First-principles data

PBEsol gives SrSi (space group Pnma) a volume of 26.6 Å³/atom. When SrSi (Cmcm) is measured, the volume is 27.64 Å³/atom (diffraction).
HSE06 gives Pd2CuAl3 (space group P-3m1) (remark: without LO-TO splitting) a top optical phonon of 287 cm-1.